Compound, Space group, Case, Theory, Remark, Result, observed
(112̄0) Zr₄CN₃ surface, No. 164, film thickness 8.0 Å, LDA, -, "near-Fermi-level density of states (DOS, window half-width ≈ 0.2 eV) 0.602 states/eV per atom", -
Sr3Cd4La, P4/mmm, -, OFR2, -, "near-Fermi-level density of states (DOS, window half-width ≈ 0.4 eV) 0.820 states/eV per atom", -
PdNi3, P4/mmm, -, GGA-PBEsol, -, net spin moment 0.5 μ_B/atom, "Ni0.75Pd0.25 (alloy, Fm-3m): saturation moment per atom 0.59 μB"
(101̄0) NiIn₆Bi₂ surface, No. 189, film thickness 20.6 Å, HISS, doubtful, "near-Fermi-level density of states (DOS, window half-width ≈ 0.2 eV) 0.351 states/eV per atom", -
ZnO, R3m, "(11-20) surface, 9.7 Å film", r2SCAN+D3(BJ)-ATM, -, electron affinity (EA) 4.5 eV, ZnO (P63mc): electron affinity 4.38 eV ((11-20) face)
HfTi₂MoN₄, No. 164, "neutral Hf antisite on the Ti site, simulation box of 32 atoms", rMS-RPBEl, -, "near-Fermi-level density of states (DOS, window half-width ≈ 0.4 eV) 0.440 states/eV per atom", -
Co₄PtAl₅, No. 123, -, PET-OMat-S (machine-learned potential), without LO-TO splitting, ω_max(Γ) 389 1/cm, -
CdZn₅Se₃Te₃, No. 8, -, HSE, -, calculated largest energy gap near the Fermi level 1.897 eV; calculated electronic gap between occupied and empty levels 1.897 eV, -
Sr₆IrRhC₆P₄N₂, No. 6, -, PET-OMat-S (machine-learned potential), -, formation energy from the elements -0.4 eV per atom, -
Ag₁₁CuSn₃Sb, No. 25, "neutral vacant Ag site (site 2 of 6), vs. pure elements, 32 atoms/cell", GGA-PBEsol, -, formation energy 0.3 eV, -
ScTeSe4, C2/m, "sheet, 1 layer", r2SCAN+rVV10, -, WF 6.1 eV, -
(001) V₁₁Pt surface, No. 71, film thickness 6.2 Å, HSE, doubtful: it includes the strain energy of another functional's geometry, surface energy γ 3.3 J/m², -
(100) Sr₃Al₂SnGe surface, No. 44, film thickness 10.8 Å, GGA-PBEsol, -, "near-Fermi-level density of states (DOS, window half-width ≈ 0.2 eV) 0.705 states/eV per atom", -
Bi₄STeSe₄, No. 8, -, PBEsol+D3(BJ), doubtful: it includes the strain energy of another functional's geometry, mixing energy relative to Bi₄STe₅ and Bi₄SSe₅ in the Cm structure -5.238 meV per atom, -
ordered Ga₀.₁₂₅Al₀.₈₇₅As, No. 38, "neutral vacant Al site (site 2 of 4), vs. pure elements, 64 atoms/cell", HSE, doubtful: it includes the strain energy of another functional's geometry, formation energy 4.8 eV, -
HfMoAs, No. 157, "neutral O interstitial defect, simulation box of 27 atoms", HSE, -, "near-Fermi-level density of states (DOS, window half-width ≈ 0.4 eV) 0.284 states/eV per atom", -